First-principles data

tetragonal WV2O6 (space group No. 136), +0.75% uniaxial strain along [100]
functional: DFT-r2SCAN
total magnetic moment per atom: 0.44 μB/atom

tetragonal Ta2Ag3 (space group No. 139), on the lattice of Ta2Cu3
functional: DFT-HSE06
calculated band gap E_g: 0.00 eV

orthorhombic Y2S2Te (space group No. 71)
functional: DFT-PBEsol
volume: 29.1 Å3/atom

PbS (space group Pm-3m), at 6 GPa
functional: r²SCAN+D3(BJ)
volume: 21.7 Å3/atom
measured: PbS (Fm-3m) at ambient pressure: volume 26.06 Å³/atom (250 K, diffraction)

trigonal SrCaCu2As2 (space group No. 164)
functional: DFT-HSE06
calculated direct gap E_g,dir: 1.022 eV

tetragonal Mn4Pt5 (space group No. 139)
functional: DFT-r2SCAN
total magnetic moment per atom: 2.00 μB/atom

tetragonal Sc4RuCo (space group No. 97), at 4 GPa
functional: HSEsol
volume: 18.0 Å3/atom

cubic NbPt3 (space group No. 221), on the lattice of NbIr3
functional: TM
density of states N(E) averaged over approximately E_F ± 0.2 eV: 1.270 states/eV per atom
Fermi velocity averaged over the Fermi surface: 2.685 10⁵ m/s